[HSE06+D3(BJ)] HgGaCl4 (P-1, #2): computed electronic band gap = 3.70 eV
[HSE06 hybrid DFT] Co2Sb3 (R-3c, #167): computed electronic band gap = 0.00 eV
[r2SCAN meta-GGA] SrCaIrPtSn4 (Amm2, #38), biaxial ε_∥ = +0.5%, (001) plane: computed electronic band gap = 0.00 eV
[TASK] GaSc3N4 (Imm2): computed electronic band gap = 2.15 eV
[HSE06 hybrid DFT] pyrochlore scandium digermanate: computed electronic band gap = 5.60 eV
[AK13] cobaltic chloride (CoCl3) (P-31m, #162): computed electronic band gap = 1.65 eV
[HSE06 hybrid DFT] Ga3AlAsBi3 (Pmm2): computed electronic band gap = 0.00 eV
[rev-vdW-DF2] MgSn5O6 (P4mm, #99), +2% (001) biaxial strain, out-of-plane dimension fixed: computed electronic band gap = 0.99 eV
[r2SCAN meta-GGA] PbTiAs2O8 (C2/m, #12), using the BaTiAs2O8 cell parameters: computed electronic band gap = 2.88 eV
[DD-r2SCANH] MgCdSSe (R3m, #160), uniaxially strained by +0.75% along [0001]: computed electronic band gap = 2.86 eV
[r2SCAN meta-GGA] Sr3Tl (P4/mmm, #123): computed electronic band gap = 0.00 eV
[DD-RSH-CAM] sulfur(VI) oxide (SO3) (P2_1/c, #14), uniaxially strained by +2% along [001]: computed electronic band gap = 10.75 eV
[DFT-LDA] HfZrSTeSe2 (Pm), -0.75% biaxial strain in the (100) plane: computed electronic band gap = 0.00 eV
[MS2] CaPtP6 (C2/m), on the lattice of SrPtP6: computed electronic band gap = 0.44 eV
[evGW0@r2SCAN] N (R-3c), +1.2% shear strain between [1-100] and [11-20]: computed electronic band gap = 14.20 eV; vs measured: N2 (Pa-3): optical gap = 8.5 eV (film, 6 K, VUV absorption)
[optB88-vdW] V2Re7 (P-3m1, #164): computed electronic band gap = 0.00 eV
[AM05] In2GaBAs4 (I-42m, #121): computed electronic band gap = 0.00 eV
[HSE06 hybrid DFT] Mg3Zn3Se5Te (P3m1, #156): computed electronic band gap = 1.86 eV
[DFT-LDA] As4Te5 (P2_1/m, #11), under 0.5 GPa: computed electronic band gap = 0.56 eV
[HISS] NiCuSn (Imma), at 4.5 GPa: computed electronic band gap = 0.00 eV
[TPSS] PdIn6 (P4/mmm, #123): computed electronic band gap = 0.00 eV
[vdW-DF3-opt2] Ba2AuCuAs2 (P-6m2, #187): computed electronic band gap = 0.00 eV
[SCAN] Ti4Ru5Al (P4/mmm, #123): computed electronic band gap = 0.00 eV
[B3PW91] C10H4Cl2N4S4 (P2_1/c, #14): computed electronic band gap = 2.64 eV